Simulation summary

DFT-r2SCAN predicts that BaO (P63/mmc) (at 6 GPa) has a mean atomic volume of 22.9 Å3/atom. DFT-r2SCAN gives intermetallic VPt (P4/mmm) (-2% biaxial strain in the (001) plane) a mean atomic volume of 13.6 Å3/atom. Measurements on unstrained VPt (P4/mmm) find a volume of 14.08 Å³/atom (diffraction). DFT-r2SCAN predicts that hexagonal diamond silicon (+1.5% biaxial strain in the (0001) plane) has a mean atomic volume of 20.6 Å3/atom. In experiments on unstrained Si (Fd-3m), the volume is 20.02 Å³/atom (298 K, diffraction). DFT-PBEsol gives the cobalt nickel silicide CoNi₃Si₈ (Pm-3m) (-0.75% uniaxial strain along [110]) a mean atomic volume of 12.8 Å3/atom. HSE03 predicts that W2MoGeC4 (P3m1) (-1% biaxial strain in the (11-20) plane) has a mean atomic volume of 12.3 Å3/atom. HISS predicts that CrMo3Ru2 (R-3m) (-1.2% biaxial strain in the (11-20) plane) has a mean atomic volume of 14.0 Å3/atom. MACE-MPA-0 (machine-learned potential) predicts that the lanthanum bismuth aluminum oxide LaBiAl₂O₆ (I4mm) has a mean atomic volume of 11.4 Å3/atom. rev-vdW-DF2 predicts that the potassium indium telluride KInTe₂ (I-4m2) has a mean atomic volume of 36.3 Å3/atom. In the lab, KInTe2 (I4/mcm) shows a volume of 33.78 Å³/atom (296 K, diffraction). PET-MAD-S 1.6 (machine-learned potential) predicts that HfTi2C3 (P-3m1) (at 5 GPa) has a mean atomic volume of 12.8 Å3/atom. DFT-PBEsol predicts that Ag₂CaSiTe₄ (I-42m) has a mean atomic volume of 31.8 Å3/atom. DFT-PBEsol predicts that B₂Al₄P₅As (P3m1) has a mean atomic volume of 17.8 Å3/atom. DFT-r2SCAN predicts that NbV3C4 (Pmmm) has a mean atomic volume of 9.6 Å3/atom. SevenNet-l3i5 (machine-learned potential) gives rubidium tellurate (I4/mmm) a mean atomic volume of 17.4 Å3/atom. HISS predicts that intermetallic Rh₃NiGa₂ (P-3m1) has a mean atomic volume of 13.1 Å3/atom. PET-OMat-S (machine-learned potential) predicts that the tantalum nitride Ta₄N₃ (I4/mmm) (+1.6% uniaxial strain along [001]) has a mean atomic volume of 12.1 Å3/atom. optB86b-vdW predicts that RbLiMgSe2 (I-4m2) has a mean atomic volume of 25.8 Å3/atom. r²SCAN+D3(BJ)+SOC predicts that ordered In₀.₅Ga₀.₅S₀.₇₅Se₀.₂₅ (R3m) (+2% biaxial strain in the (0001) plane) has a mean atomic volume of 25.4 Å3/atom. DFT-HSE06 predicts that the cerium tin oxide CeSnO₄ (P4/mmm) (1 + 1 superlattice) has a mean atomic volume of 12.0 Å3/atom. DFT-PBEsol gives CaSnS3 (R-3c) a mean atomic volume of 22.6 Å3/atom. DFT-HSE06 gives ordered Mg₀.₅Zn₀.₅RuGa (P-3m1) a mean atomic volume of 14.3 Å3/atom. GAM predicts that intermetallic NbPt₂ (Immm) has a mean atomic volume of 16.1 Å3/atom. As measured, it has a volume of 15.60 Å³/atom (diffraction). PET-OMat-S (machine-learned potential) predicts that Nb₃MoC₂N₂ (P4/mmm) has a mean atomic volume of 11.0 Å3/atom. rVV10 gives NiO2 (P63mc) (-0.75% biaxial strain in the (0001) plane) (remark: doubtful: it relaxed to a cell whose proportions differ from the given one's by over 8%) a mean atomic volume of 10.0 Å3/atom. DFT (LDA) gives zincblende Si₀.₅Ge₀.₅ (+1.5% biaxial strain in the (111) plane) a mean atomic volume of 21.7 Å3/atom. DFT-r2SCAN gives La₃As₂Bi (P-3m1) a mean atomic volume of 32.0 Å3/atom. SevenNet-0+D3(BJ) (machine-learned potential) predicts that YAsO3 (R3m) has a mean atomic volume of 17.6 Å3/atom. DFT-r2SCAN predicts that La2InCd (P4/mmm) has a mean atomic volume of 30.8 Å3/atom. DFT-PBEsol predicts that the lutetium scandium hafnium carbide LuSc₃Hf₂C₄ (C2) has a mean atomic volume of 15.3 Å3/atom. vdW-DF3-opt1 predicts that ordered Ba₀.₅Sr₀.₅PdSiGe₂ (Amm2) has a mean atomic volume of 20.3 Å3/atom. MACE-MPA-0 (machine-learned potential) predicts that the tantalum molybdenum carbide TaMo₂C (P6₃/mmc) has a mean atomic volume of 14.1 Å3/atom. r²SCAN+SOC gives B2 ruthenium aluminide (Pm-3m) (-1.2% uniaxial strain along [001]) a mean atomic volume of 13.2 Å3/atom. When unstrained RuAl (Pm-3m) is measured, the volume is 13.39 Å³/atom (diffraction). MACE-MPA-0 (machine-learned potential) predicts that the barium copper oxide BaCu₂O₂ (I4₁/amd) has a mean atomic volume of 16.9 Å3/atom. In the lab, BaCu2O2 (I41/amd) shows a volume of 16.48 Å³/atom (diffraction).